Calculated properties

At the DFT (PBEsol) level, LiZn2InSe4 [I-42m] shows an E_form of -0.7 eV atom⁻¹.

According to LDA (VWN), BaLa₂Cd intermetallic [P4mm] (remark: doubtful) has an average vF of 2.423 10⁵ m/s.

At the DFT-LDA level, sodium beryllium phosphide (NaBeP) [P6̄m2] shows a lowest zone-center optical phonon frequency (negative if imaginary) of 152.1 cm-1.

At the DFT (PBEsol) level, ScRhPt2 [P4/mmm] (remark: without LO-TO splitting) shows a maximum zone-center phonon frequency (no LO-TO splitting) of 246 cm-1.

At the r2SCAN meta-GGA level, V3Cr [Immm] shows a lowest zone-center optical phonon frequency (negative if imaginary) of 232.4 cm-1.

At the DFT (PBEsol) level, calcium silver copper silicide (CaAgCuSi₂) [I4̄m2] (at 6 GPa) shows a volume of 16 Å³ per atom.

At the MACE-MPA-0 (machine-learned potential) level, La2Mn4Al3GaC2 [I4mm] shows a volume of 15 Å³ per atom.

At the SevenNet-0 (machine-learned potential) level, barium lanthanum telluride (BaLaTe₂) [R3̄m] (remark: without LO-TO splitting) shows a maximum zone-center phonon frequency (no LO-TO splitting) of 98 cm-1.

According to AM05+U, cesium lithium zinc oxide (CsLiZnO₂) [I4̄m2] has an average electronic part of the relative permittivity of 3.721, a directionally averaged long-wavelength refractive index of 1.929 and a refractive index difference ne − no of -0.018.

At the DFT (PBEsol) level, strontium ruthenium silicide (SrRu₂Si₂) [I4/mmm] shows an E_form of -0.7 eV atom⁻¹.

According to DFT (PBEsol), potassium mercury tin selenide (K₂HgSnSe₄) [I4̄2m] (+3% biaxial strain in the (001) plane) has a ΔE vs. the undeformed cell of 6.968 meV atom⁻¹ and a mean in-plane stress σ∥ (positive = tensile) of 1.253 GPa.

According to DFT (PBEsol), potassium sodium cadmium sulfide (KNaCdS₂) [P2/c] has an E_form of -0.8 eV atom⁻¹.

At the DFT (PBEsol) level, Ca6S5 [C2/m] shows a volume of 24 Å³ per atom.

At the DFT (PBEsol) level, titanium zinc indium carbide (Ti₄ZnInC₂) [P6̄m2] shows a lowest zone-center optical phonon frequency (negative if imaginary) of 71.78 cm-1.

According to HISS, MgZr₄Cu intermetallic [P4/mmm] has a calculated bandgap of 0.0 eV.

In the lab, BiPO4 (P21/c) shows an optical gap of 3.8 eV (from a Tauc plot for an indirect gap, at an unstated temperature, by diffuse reflectance, on a powder). At the HSE06 hybrid DFT level, bismuth(III) phosphate (BiPO₄) [Cmcm] (at 6 GPa) shows a calculated bandgap of 5.2 eV.

At the GW (G0W0@r2SCAN) level, potassium lithium cadmium selenide (KLiCdSe₂) [I4̄m2] (on the lattice of KLiMgSe2) shows a calculated bandgap of 2.8 eV.

At the HSE06 hybrid DFT level, AlAs₂Bi₂In₃ [P3m1] shows a G_VRH of 21.58 GPa, a Young's modulus (Voigt–Reuss–Hill average) of 56.08 GPa, a C11 of 75.49 GPa, a C12 of 34.16 GPa, a C13 of 25.93 GPa and a C33 of 96.93 GPa.

At the r2SCAN meta-GGA level, K₃S₂Se₂V [Cmm2] shows a ρ of 1.368 g cm⁻³, an average nearest-neighbor distance of 2.552 angstrom, a length of lattice vector a of 10.71 angstrom, a unit cell dimension b of 11.34 angstrom, a unit-cell edge length c of 7.801 angstrom and an average distance from the K site to its 4 nearest neighbors of 3.186 angstrom.

Experimentally, Cu2Al (phase not stated) has a formation enthalpy of -16.5 kcal/mol (298 K). At the r2SCAN meta-GGA level, Cu₂Al intermetallic [P3̄m1] shows an E_form of -0.2 eV atom⁻¹.

According to HISS, lanthanum copper nitride (LaCuN) [P4/nmm] (remark: without LO-TO splitting) has a maximum zone-center phonon frequency (no LO-TO splitting) of 463 cm-1.

According to HSE06 hybrid DFT, Al₄As₄BSb [I4̄m2] (+3% shear strain between [100] and [001]) has a lowest zone-center optical phonon frequency (negative if imaginary) of 60.76 cm-1.

According to r2SCAN+D3(BJ)+SOC, Nb3B2 [P4/mbm] has an E_form of -0.7 eV atom⁻¹.

According to DFT-LDA, manganese cadmium nitride (Mn₃CdN) [Pm3̄m] (remark: not the ground state) has a lowest zone-center optical phonon frequency (negative if imaginary) of 114.0 cm-1.

At the r2SCAN meta-GGA level, barium platinum nickel arsenide (BaPtNiAs₂) [I4̄m2] shows a volume of 22 Å³ per atom.

According to r2SCAN meta-GGA, chalcopyrite BCuSe₂ (+3% uniaxial strain along [110], other dimensions held) has an ε(0) of 10.

According to HSE06 hybrid DFT, niobium tungsten oxide (Nb₃WO₈) [Pm3̄m] has an electronic density of states near the Fermi level (within about 0.4 eV) of 0.729 states/eV per atom.

According to vdW-DF2, iridium tungsten oxide (Ir₃WO₈) [Immm] has an electronic density of states near the Fermi level (within about 0.4 eV) of 0.446 states/eV per atom and a maximum local spin moment of 0.000 Bohr magnetons.

According to DFT (PBEsol), NaYRuH6 [F-43m] has a volume of 9 Å³ per atom.

According to rigid-ion Morse (force field), strontium titanium oxide (Sr₄Ti₃O₁₀) [I4/mmm] (+0.8% biaxial strain in the (110) plane) has a ΔE vs. the undeformed cell of 1.541 meV atom⁻¹ and a mean in-plane stress σ∥ (positive = tensile) of 2.376 GPa.

In experiments on ZnSiO3 (amorphous), the refractive index is 1.65 (at 589 nm). At the DFT (PBEsol) level, ZnSiO3 [P-1] shows a lowest zone-center optical phonon frequency (negative if imaginary) of 76.43 cm-1, an average electronic part of the relative permittivity of 3.003 and a directionally averaged long-wavelength refractive index of 1.733.

At the LC-ωPBE level, scandium aluminum nitride (Sc₃AlN₄) [Pm3̄m] (at 8 GPa) shows a calculated bandgap of 6.3 eV.